DFT results

We ran PBE0 on Fr2PI4Br in I4mm and found that its isotropic shear modulus μ (Hill approximation) is 3.60 GPa, its E_VRH is 9.13 GPa, its elastic modulus C11 is 10.04 GPa, its elastic modulus C12 is 3.56 GPa, its elastic modulus C13 is 5.17 GPa and its elastic modulus C33 is 11.38 GPa.
When kesterite-type Li2CuPS4 is calculated with DFT (PBEsol) (remark: doubtful: two programs disagree under PBEsol), the VRH Poisson's ratio is 0.323, the S-wave velocity of the polycrystalline material is 2.687 km/s and the θD from elastic constants is 340.4 K.
We ran PET-OMat-S (machine-learned potential) on Cd2Hg2ZnSe5 in Imm2 and found that its heat of formation is -0.46 eV/atom.
We ran r2SCAN meta-GGA on wurtzite BeO in P63mc (biaxial ε∥ = -0.75%, (11-20) plane) and found that its calculated lowest direct bandgap is 8.631 eV. In experiments on unstrained BeO (P63mc), the band gap is 10.4 eV.
When Li2Ga2Se3Te in C2 ((010)-plane biaxial strain: +2%, cell clamped out of plane) is calculated with DFT (PBEsol) (remark: without LO-TO splitting), the highest phonon wavenumber at q = 0 (without LO–TO splitting) is 317 1/cm.
When Cs2PbBrI3 in Immm is calculated with r2SCAN meta-GGA, the heat of formation is -1.56 eV/atom.
We ran OFR2 on HfTaO4 in I41md (lattice fixed to that of HfVO4) and found that its calculated band gap is 0.00 eV.
When CrVO4-type InPO4 is calculated with r2SCAN meta-GGA, the calculated density is 4.774 g/cm³, the mean NN distance is 1.624 Å, the unit-cell edge length a is 5.334 Å, the b is 8.025 Å, the length of lattice vector c is 6.818 Å and the P-site bond length averaged over the 4 nearest neighbours is 1.538 Å. Experimentally, it has a density of 4.828 g/cm³ (orthorhombic) and a = 5.321, b = 8.01, c = 6.795 Å (powder, X-ray diffraction, on the paper's own axes).
We ran optB88-vdW on V4GaC2As in P-6m2 and found that its average volume per atom is 12.0 Å³ per atom.
We ran r2SCAN meta-GGA on NaCaBi in F-43m and found that its heat of formation is -0.83 eV/atom.
When Zn2SiO4 in I-42m (at 12 GPa) is calculated with DFT (PBEsol), the average volume per atom is 11.2 Å³ per atom. Experimentally, Zn2SiO4 (R-3) at ambient pressure has a volume of 12.52 Å³/atom (diffraction).
We ran TM on Ti4Pt4Sn3Si in P-43m and found that its harmonic average of the effective mass of holes over crystal directions is 0.743 m_0 and its enthalpy of mixing ΔH_mix from the F-43m end members TiPtSn and TiPtSi is 13.91 meV atom⁻¹.
When InAl4P4Sb in R3m ([11-20] axis strained uniaxially by -1.5%) is calculated with HSE06 hybrid DFT, the calculated lowest direct bandgap is 1.357 eV.
When ZrGe2O6 in P-31m is calculated with r2SCAN+D3(BJ), the minimum optical phonon frequency ω_min at the Γ point (imaginary modes negative) is 182.5 1/cm, the relative permittivity εr (electronic contribution, averaged over directions) is 4.263, the direction-averaged n(0) is 2.065 and the birefringence Δn (ne − no) is 0.003.
We ran r2SCAN+D3(BJ) on Sn2PtS4Se2 in P3m1 and found that its calculated lowest direct bandgap is 1.455 eV.
When In2Ga2N3As in Pmm2 (biaxial ε∥ = +2.4%, (010) plane) is calculated with DFT-LDA, the average DOS within approximately ±0.2 eV of the Fermi level is 0.131 states/eV per atom, the ΔE vs. the undeformed cell is 12.59 meV atom⁻¹ and the average in-plane stress (tensile positive) is 5.104 GPa.
When MgPd2Ga in P4/mmm is calculated with DFT-LDA, the average volume per atom is 14.5 Å³ per atom.
When TaZrN2 in P-62m is calculated with DFT (PBEsol), the compression modulus is 293 GPa.
When Li2HgCl4 in I-42m (at 0.5 GPa) is calculated with r2SCAN meta-GGA, the static dielectric constant is 6.2.
We ran DFT (PBEsol) on CaGa3Ge in Cm and found that its average volume per atom is 20.3 Å³ per atom.
We ran DFT (PBEsol) on LaCuGa in C2/m and found that its aggregate compressional wave velocity VP is 3.624 km/s, its S-wave velocity of the polycrystalline material is 1.785 km/s and its θD from elastic constants is 218.1 K.
We ran DFT (PBEsol) on K2Li2ZrSe4 in C222 and found that its relative permittivity εr (electronic contribution, averaged over directions) is 4.291 and its direction-averaged n(0) is 2.071.
When Mo2IrNi in Cmmm is calculated with r2SCAN meta-GGA, the average volume per atom is 14.0 Å³ per atom.
We ran PET-MAD-S 1.6+D3(BJ) (machine-learned potential) on Ba2SrNSb in P4/mmm and found that its heat of formation is -1.11 eV/atom.